Benchmark for Se (P3121)

### Lattice constant a
| source | value | notes |
|---|---|---|
| DFT (LDA) | 3.929 Å | calculated |
| PBE+D3(BJ) | 4.06 Å | calculated |
| rev-vdW-DF2 | 4.115 Å | calculated |
| DFT-PBEsol | 4.031 Å | calculated |
| experiment | 4.35 Å | 286 K |
| experiment | 4.368 Å | trigonal chain structure, x-ray diffraction |
| experiment | 4.366 Å | hexagonal (hP3) |
| experiment | 4.364 Å | grey, hexagonal (A8), 293 K |

### Lattice thermal conductivity at 300 K
| source | value | notes |
|---|---|---|
| rev-vdW-DF2 | 2.908 W/(m K) | calculated |
| PET-OMat-S+D3(BJ) (machine-learned potential) | 2.772 W/(m K) | calculated |
| experiment | 2.1 W/(m K) | thermal conductivity, hexagonal, polycrystal, 298 K |

### Longitudinal speed of sound
| source | value | notes |
|---|---|---|
| PBE+D3 | 2.985 km/s | calculated |
| AM05 | 2.483 km/s | calculated |
| DFT-PBEsol | 3.183 km/s | calculated |
| PBE+D4 | 3.282 km/s | calculated |
| PET-OMat-S+D3(BJ) (machine-learned potential) | 2.94 km/s | calculated |
| DFT (LDA) | 3.583 km/s | calculated |
| experiment | 3350 m/s, or 3.35 km/s | 293 K |